Computed values

Zn2HfSnO6 (space group R3) by DFT (PBE) (remark: without LO-TO splitting) -> top optical phonon 691 cm⁻¹
GeHfN8Si4 (space group Pm, No. 6) by GFN1-xTB (tight binding) -> volume 12 Å³ per atom
GeSi3 (space group C2, No. 5), (001) biaxial strain, ε = -4.5% by DFT (PBEsol) -> lowest optical phonon at the zone centre (negative if imaginary) 75.28 cm⁻¹
dreyerite (bismuth vanadate) by DFT (PBEsol) -> lattice constant a 7.303 Å, lattice constant c 6.412 Å, density 6.290 g/cm³, mean distance to the nearest neighbour 1.828 Å, shortest distance from O to its first shell of neighbours 1.717 Å, longest distance from O to its first shell of neighbours 1.717 Å [experiment: a = 7.303, c = 6.584 Å (diffraction), density = 6.25 g/cm³ (dreyerite, X-ray)]